Calculated properties

[GGA-PBEsol] sodium lithium oxide (Na2LiO3) (space group Cm): volume = 13 Å^3/atom
[r2SCAN meta-GGA] beryllium zinc selenide (Be2ZnSe3) (space group Cc): minimum optical phonon frequency ω_min at the Γ point (imaginary modes negative) = 78.17 1/cm, average high-frequency dielectric constant = 5.859, directionally averaged long-wavelength refractive index = 2.421
[r2SCAN meta-GGA] Cd-Ti-Ta compound CdTiTa (space group P4/nmm): density = 10.17 g cm⁻³, mean nearest-neighbour (NN) spacing = 2.854 Å, lattice constant a = 3.301 Å, cell length c = 10.22 Å, mean distance d_avg of the 13 nearest atoms from the Cd site = 3.112 Å
[rVV10] Sn3S5Te (space group P31m): volume = 25 Å^3/atom
[PET-MAD-S 1.6 (machine-learned potential)] lead zirconium fluoride (PbZrF6) (space group Fm-3m): bulk elastic modulus = 50 GPa
[vdW-DF2] vanadium fluoride (VF5) (space group P4/n), at 6 GPa: volume = 12 Å^3/atom [experiment: VF5 (Pnma) at ambient pressure: volume 14.16 Å³/atom (diffraction)]
[optB88-vdW] barium zirconium niobium oxide (Ba2ZrNbO6) (space group Fm-3m), at 2 GPa: volume = 14 Å^3/atom
[r2SCAN+D3(BJ)] TiNBr (space group R-3m), -3% uniaxial strain along [11-20]: elastic strain energy = 6.924 meV per atom, σ (uniaxial, tension positive) = -4.689 GPa
[MACE-MPA-0 (machine-learned potential)] Pt4P3N5 (space group R3): volume = 13 Å^3/atom
[r2SCAN meta-GGA] Hf-Mn-Ga compound Hf2Mn3Ga (space group R-3m) (remark: without LO-TO splitting): highest optical phonon frequency at Γ = 348 1/cm
[GGA-PBEsol] scandium titanium palladium nitride (ScTi2PdN) (space group I4/mcm): volume = 14 Å^3/atom
[PET-MAD-S 1.6 (machine-learned potential)] magnesium zinc sodium fluoride (MgZnNa2F6) (space group Fm-3m) (remark: without LO-TO splitting): highest optical phonon frequency at Γ = 585 1/cm